InNbTeO5(TeO3) (Pca21): theory against experiment

Volume: experiment: 13.19 Å³/atom (298 K, diffraction) | calculated: r2SCAN+rVV10 13.14 Å³/atom; DFT (r2SCAN) 13.41 Å³/atom